First-principles data

Formula  Symmetry  Case  lab value  Method  Remark  Result
K₂MoOBr₅  I4mm  -  -  DFT-PBEsol  -  lowest zone-center optical phonon frequency (negative if imaginary) -32.67 cm-1
Zr₂AgIn  Cmmm  -  -  MS0  -  heat of formation -0.30 eV/atom
PbGe3C2  P3m1  at 5 GPa  -  r2SCAN+SOC  -  V/N 16.9 Å3/atom
LaScSe2O2  Aea2  -  -  DFT (LDA)  -  V/N 17.4 Å3/atom
CsNa₂Bi  Pmmn  uniaxial [010] strain of -0.5%  -  MACE-MPA-0 (machine-learned potential)  without LO-TO splitting  highest optical phonon frequency at Γ 170 cm-1
ZrSSe  P3m1  pressurized to 4.5 GPa  -  GFN1-xTB (tight binding)  doubtful: it relaxed to a cell whose proportions differ from the given one's by over 8%  calculated Eg (direct) 0.122 eV
Mn₃FeCo₂Ni₂  C222  -  -  PET-OMat-S (machine-learned potential)  -  bulk modulus K 184 GPa
Ba₂NiZn  R3m  -  -  r2SCAN+rVV10  -  average DOS within approximately ±0.2 eV of the Fermi level 0.818 states/eV per atom; avg. Fermi velocity vF 2.959 10⁵ m/s
SrPtAl  P6̄2m  -  -  rSCAN  -  heat of formation -0.82 eV/atom
CsNbO3  R3m  -  CsNbO3 (P21/c): volume 18.67 Å³/atom (diffraction)  DFT (LDA)  -  V/N 14.1 Å3/atom
Ca2MgIn3Zn4  C222  -  -  DFT-PBEsol  -  V/N 21.7 Å3/atom
L1₂-ordered Pd₃Ag  -  biaxial ε∥ = -2.25%, (001) plane  -  DFT-HSE06  -  lowest zone-center optical phonon frequency (negative if imaginary) 133.1 cm-1